Calculated properties

Calculations on CsNpAgS₃ (Cmcm, no. 63) (biaxially strained by +3.6% in the (001) plane, cell otherwise fixed) with DFT (r2SCAN) yield a calculated band gap Eg of 0.9 eV.
Calculations on UFeS₃ (Cmcm, no. 63) with hybrid DFT (HSE06) (remark: doubtful: it relaxed to a cell whose proportions differ from the given one's by over 8%) yield a calculated band gap Eg of 1.5 eV.
With AM05, we obtain for Sr₆AgIn (I4/mmm, no. 139) (under uniaxial strain of -1.5% in the [110] direction) a calculated band gap Eg of 0.0 eV.
With PBEsol+DMFT, we obtain for Pb₃MnBi₂O₉ (P3̄m1, no. 164) (same cell size and shape as Ba₃MnBi₂O₉) a calculated band gap Eg of 0.0 eV.
Calculations on C₈H₆Cl₂N₂ (Pca2₁, no. 29) with DD-r²SCANH yield a calculated band gap Eg of 5.4 eV. In experiments on C8H6Cl2N2 (Pca21), the optical gap is 3.8 eV (single crystal, along b, 294 K, polarized transmittance).
With HSE06+D3(BJ), we obtain for C₄H₆N₄O₃S₂ (P1̄, no. 2) (-1.5% biaxial strain parallel to (100)) a calculated band gap Eg of 4.4 eV.
Calculations on Li₂C₂N₂TeSe (P3m1, no. 156) with SCAN0 yield a calculated band gap Eg of 4.9 eV.
With HISS, we obtain for AgZnBi (C2/m, no. 12) (+2.4% biaxial strain parallel to (010)) a calculated band gap Eg of 0.0 eV.
With hybrid DFT (HSE06), we obtain for FeCu2Ga (P4/mmm) a calculated band gap Eg of 0.0 eV.
Calculations on Ti3TaC3 (Cmcm) (+1.6% biaxial strain in the (010) plane, other dimensions held) with r²SCAN+SOC yield a calculated band gap Eg of 0.0 eV.
With optB86b-vdW, we obtain for Ba₂IrO₆ (Fm3̄m, no. 225) (+1.5% biaxial strain parallel to (110)) a calculated band gap Eg of 0.0 eV.
Calculations on CO2 (Pa-3) (-1.5% uniaxial strain along [110]) with r²SCAN+rVV10 yield a calculated band gap Eg of 7.3 eV.